DFT results

rhombohedral SnGe3S4 (R-3m, no. 166); HLE17; computed smallest valence-to-conduction band gap at the same k-point 0.312 eV [observed: Ge0.75Sn0.25S (Pnma): smallest direct gap = 1.43 eV (nanostructure, diffuse reflectance)]
Sr2ZrTiO6 (C2/m); PBEsol; Debye temperature derived from elastic moduli 498.4 K
Rb2GeClBr3 (Immm); PBEsol; harmonic mean of the directional hole effective masses 0.148 m₀; arithmetic mean of the Voigt and Reuss shear moduli 8.54 GPa; Hill-averaged Young's modulus 22.34 GPa; median energy of optical transitions 5.027 eV; Hill-averaged Poisson ratio 0.307
trigonal indium aluminum tungsten sulfide InAlWS6 (P-31c, no. 163); PBEsol; mean atomic volume 19.6 Å³/atom
B2 AgMg; AM05 (remark: without LO-TO splitting); ω_max(Γ) 211 cm^-1
orthorhombic scandium silver zirconium selenide ScAgZrSe4 (Imma, no. 74); vdW-DF-cx (remark: doubtful: the gap is so narrow that the bands may be inverted); electron band mass 0.21 m₀
RbSbV2O6 (I-42m), at 6 GPa; r2SCAN; computed Eg 0.00 eV
MgCdHgS3 (Imm2); rMS-RPBEl; mean atomic volume 25.4 Å³/atom
BaNbSb2O8 (P-3m1); MACE-MPA-0 (machine-learned potential); formation energy from the elements -1.97 eV/atom
VMoSiC3 (P3m1); SCAN (remark: doubtful: it includes the strain energy of another functional's geometry); formation energy from the elements 0.16 eV/atom
tetragonal Nb-Pt-Ni compound NbPt2Ni (I4/mmm, no. 139); r2SCAN; wavenumber of the lowest-lying optical phonon at the Brillouin zone centre (negative if imaginary) 117.2 cm^-1
orthorhombic Ta-Cd compound Ta2Cd (Fmmm, no. 69); PBEsol; mean atomic volume 18.3 Å³/atom
rhombohedral lead mercury zinc telluride PbHg2ZnTe4 (R3m, no. 160); r2SCAN; electron band mass 0.11 m₀
orthorhombic Ta-Ni-Cu compound TaNiCu2 (Pmmn, no. 59); EAM (force field); mean atomic volume 12.5 Å³/atom
rhombohedral magnesium mercury sulfide MgHg3S4 (R3m, no. 160); GW (G0W0@r2SCAN); computed Eg 0.74 eV
triclinic CuAg3Zn2Si2S8 (P1, no. 1), uniaxial [010] strain of -2%; PBEsol; mean atomic volume 19.4 Å³/atom
trigonal indium gallium aluminum nitride InGa4AlN6 (P3, no. 143), uniaxial [0001] strain of -1.5%; PBEsol; mean atomic volume 11.7 Å³/atom
monoclinic Cd4ZnSe3STe (C2, no. 5), 40% unlike-species pairs, C2 ordering; r2SCAN; mean atomic volume 28.0 Å³/atom
trigonal Sc2GeS (P3m1, no. 156); r2SCAN; density 4.116 g/cm3; average nearest-neighbor distance 2.667 Å; cell parameter a 3.715 Å; cell parameter along the c axis 13.14 Å; average S-site bond length (6 nearest neighbors) 2.664 Å
Tl2FeFCl3 (Immm); LDA (remark: not the ground state; doubtful: it includes the strain energy of another functional's geometry); formation energy from the elements -1.13 eV/atom
ZrSiSe (P4/nmm); PBEsol; mean atomic volume 18.0 Å³/atom [observed: volume = 18.30 Å³/atom (diffraction)]
monoclinic calcium vanadium oxide Ca3V2O8 (C2, no. 5), in the Sr3V2O8 lattice; HSE06; computed Eg 5.09 eV [observed: unstrained Ca3V2O8 (R3c): optical gap = 3.55 eV (powder, UV-vis diffuse reflectance onset)]
tetragonal Ta-Mo-Ru-Co compound TaMoRu3Co3 (P-4m2, no. 115); SevenNet-0 (machine-learned potential); formation energy from the elements -0.07 eV/atom
monoclinic Sn4Ge2Se3Te3 (P2/m, no. 10), -1% (001) biaxial strain; LDA; total energy per atom referenced to zero strain 1.442 meV atom⁻¹; mean in-plane stress (negative in compression) -0.888 GPa
InAlO3 (R3c), -0.5% biaxial strain in the (0001) plane; r2SCAN; static k value 12.6
CaScAg2Ge2 (P-3m1); MACE-MPA-0 (machine-learned potential); wavenumber of the lowest-lying optical phonon at the Brillouin zone centre (negative if imaginary) 27.10 cm^-1
C9H3Cl2NO2S (C2/c), at 4.5 GPa; r2SCAN+D4; mean atomic volume 10.7 Å³/atom [observed: C9H3Cl2NO2S (C2/c) at ambient pressure: volume = 13.11 Å³/atom (120 K, diffraction)]
tetragonal Cu-Ru compound Cu8Ru (I4/mmm, no. 139); GFN1-xTB (tight binding); C44 36.51 GPa; Hill-averaged Poisson ratio 0.380; longitudinal sound velocity vl (polycrystalline) 3.616 km s⁻¹; polycrystalline transverse sound velocity 1.589 km s⁻¹; Debye temperature derived from elastic moduli 221.8 K
rhombohedral gallium aluminum arsenide GaAl3As4 (R3m, no. 160), -3% (0001) biaxial strain; PBEsol (remark: without LO-TO splitting); ω_max(Γ) 391 cm^-1
monoclinic Ta-Ir compound Ta9Ir (C2/m, no. 12), +2% [010] uniaxial strain, lateral dimensions fixed; LDA; mean density of states in a window of roughly ±0.2 eV centred on EF 0.931 states/eV per atom
hexagonal magnesium cadmium zinc telluride MgCdZnTe3 (P63mc, no. 186); SCAN+rVV10; formation energy from the elements -0.59 eV/atom
monoclinic potassium tantalum niobium oxide K2TaNbO6 (Cm, no. 8); DD-r2SCANH; computed smallest valence-to-conduction band gap at the same k-point 4.451 eV